First-principles data

Crystal & Space group & System & Theory & Remark & Result & observed \\
\hline
Sn8S7Se & P2/m, no. 10 & - & CHGNet 0.3.0 (machine-learned potential) & - & volume per atom 25.4 Å3/atom & - \\
Cu2Cd2N & P4/mmm, no. 123 & - & LAK & - & calculated electronic band gap 0.00 eV & - \\
GeSi3 & P3m1, no. 156 & +2% biaxial strain parallel to (10-10) & GFN1-xTB (tight binding) & - & lowest optical phonon frequency at Γ (imaginary shown as negative) 81.71 cm-1 & - \\
PtCuCo & F-43m, no. 216 & - & PBEsol & - & formation enthalpy 0.52 eV atom⁻¹ & - \\
ScGaAl6N8 & C2/m, no. 12 & - & MACE-MPA-0 (machine-learned potential) & - & formation enthalpy -1.13 eV atom⁻¹ & - \\
Sc5N4P & C2/m, no. 12 & -1.5% strain along the [010] axis, no transverse cell relaxation & PBE & - & density of states within about 0.2 eV of the Fermi energy 0.086 states/eV per atom; strain-induced change in total energy 3.225 meV/atom; stress along the uniaxial loading direction (positive for tension) -5.120 GPa & - \\
Cr2AgTe4 & Fd-3m, no. 227 & -1% biaxial strain parallel to (001) & PET-OMat-S (machine-learned potential) & - & volume per atom 27.0 Å3/atom & unstrained Cr2AgTe4 (Fd-3m): volume = 26.25 Å³/atom (diffraction) \\
TiTaNi3Al3 & R3m & - & PET-OMat-S (machine-learned potential) & - & formation enthalpy -0.41 eV atom⁻¹ & - \\
4H-SiC & - & - & PBE & - & unit-cell edge length a 3.094 Å; cell parameter along the c axis 10.13 Å; theoretical density 3.172 g/cc; average nearest-neighbour interatomic distance 1.894 Å & a = 3.073, c = 10.05 Å (4H), density = 3.2 g/cm³ (4-layer polytype, ceramic, sintered, mixed 4H/6H, powder with 1.69 wt% O) \\
Ga2AlP2As & P3m1, no. 156 & - & PET-OMat-S (machine-learned potential) & without LO-TO splitting & highest-frequency Γ mode without LO–TO splitting 423 cm-1 & - \\
KSbP2 & Fd-3m, no. 227 & - & PBE & - & volume per atom 47.2 Å3/atom & - \\
MgZnO2 & P3m1, no. 156 & - & GW (G0W0@PBE) & - & calculated electronic band gap 3.41 eV & Mg0.5Zn0.5O (alloy): band gap = 4.5 eV (film, metastable solid solution) \\
Cu3As & I-43d & - & PET-OMAD-S (machine-learned potential) & - & volume per atom 13.4 Å3/atom & volume = 13.91 Å³/atom (diffraction) \\
CdZnSSe & Amm2, no. 38 & cell parameters taken from PbZnSSe & LDA & - & density of states within about 0.2 eV of the Fermi energy 0.234 states/eV per atom; avg. Fermi velocity vF 4.532 10⁵ m/s & - \\
YAlSe3 & Imma, no. 74 & - & PBEsol & - & unit-cell edge length a 6.779 Å; lattice constant b 9.973 Å; cell parameter along the c axis 6.784 Å; theoretical density 5.110 g/cc; average nearest-neighbour interatomic distance 2.589 Å; shortest interatomic distance involving Al 2.498 Å & - \\
NiAl & R-3m, no. 166 & +1.6% equibiaxial strain in (0001), other strain components zero & PBE & - & average nearest-neighbour interatomic distance 2.525 Å; minimum first-shell coordination distance d_min of Al 2.525 Å; longest Al bond length in the first coordination shell 2.775 Å & - \\
In5GaP6 & P-4m2, no. 115 & uniaxial strain ∥ [001]: -1% & PET-OMat-S+D3(BJ) (machine-learned potential) & - & strain-induced change in total energy 0.464 meV/atom; stress along the uniaxial loading direction (positive for tension) -0.584 GPa & - \\
SnBiSbTe4 & - & sheet, -1% biaxial strain in its plane & PBE & - & ionization energy 4.83 eV & - \\
GeSi9 & R3m, no. 160 & +3% equibiaxial strain in (0001), other strain components zero & LDA & - & average nearest-neighbour interatomic distance 2.373 Å; minimum first-shell coordination distance d_min of Si 2.359 Å; longest Si bond length in the first coordination shell 2.418 Å & - \\
SiO2 & C2/c & - & PBEsol & - & static dielectric constant κ 4.0 & SiO2 (amorphous): static permittivity = 3.9 (298 K) \\
InBN2 & P3m1, no. 156 & - & PBE & - & electron band mass 0.18 m_e & - \\
NaLiAl2S4 & C2221 & - & MACE-MPA-0 (machine-learned potential) & - & lowest optical phonon frequency at Γ (imaginary shown as negative) 28.43 cm-1 & - \\
MoAs2 & C2/m, no. 12 & C2/m before relaxation & PBEsol & - & formation enthalpy -0.32 eV atom⁻¹ & - \\
Ti4Si3Ge & P2/m, no. 10 & uniaxial strain ∥ [001]: +1.6% & PBE & - & density of states within about 0.2 eV of the Fermi energy 0.525 states/eV per atom & - \\
BaPI & Cc, no. 9 & - & PBE & doubtful: the gap is so narrow that the bands may be inverted & hole conductivity effective mass (directional harmonic mean) 1.918 m_e & - \\
TaGe3 & Pm-3n, no. 223 & - & PBE & - & theoretical density 9.532 g/cc; average nearest-neighbour interatomic distance 2.666 Å; unit-cell edge length a 5.180 Å; average nearest-neighbor distance at the 12-coordinate Ta site 2.895 Å & - \\
LiPdGa2 & Fm-3m, no. 225 & - & SevenNet-l3i5 (machine-learned potential) & - & volume per atom 14.9 Å3/atom & volume = 13.87 Å³/atom (diffraction) \\
Ba2FeNbO6 & P4/mmm, no. 123 & - & r2SCAN & not the ground state & density of states within about 0.2 eV of the Fermi energy 0.141 states/eV per atom; spin polarisation near the Fermi level -52.15 %; max. atomic spin moment ms 3.801 μB & - \\
Hf2NO & R-3m, no. 166 & - & SevenNet-0 (machine-learned potential) & - & formation enthalpy -2.03 eV atom⁻¹ & - \\
RuNbO4 & Cmmm, no. 65 & strained +4.5% in shear between [100] and [001] & PBE & - & magnetic moment per atom 0.17 Bohr magnetons per atom & - \\
LuTaO4 & I-4m2 & - & r2SCAN & - & hole conductivity effective mass (directional harmonic mean) 2.550 m_e & - \\
Mo3S4Te2 & - & free-standing 2D crystal, uniaxial ε = +0.8% along the shortest lattice translation & PBEsol & - & in-plane strain perpendicular to the loading direction -0.171 % & - \\